Simulation summary

formula  symmetry  system  experiment  theory  remark  largest spin moment on one atom [μB]
Re3Fe  P63/mmc  -  -  DFT-PBEsol  doubtful  0.537
Ti4TaCrC4  P3m1, trigonal  -  -  DFT-PBEsol  doubtful  0.156
ilmenite nickel titanium trioxide  -  -  ordered moment 2.25 μB (for Ni)  LDA+U  not the ground state  1.710
C16H24Br4CuN2  C2  -  -  DFT-r2SCAN  -  0.494
C4H8CuN2O4  P21/c, monoclinic  P = 6 GPa  -  rVV10  -  0.607
MnGe4S5  I4  spins ferromagnetic  -  rev-vdW-DF2  -  4.192
TiVHf2S8  P-3m1  -  -  r2SCAN+D3(BJ)  -  1.263
CuGeF6  P-1, triclinic  -  -  DFT-HSE06  -  0.866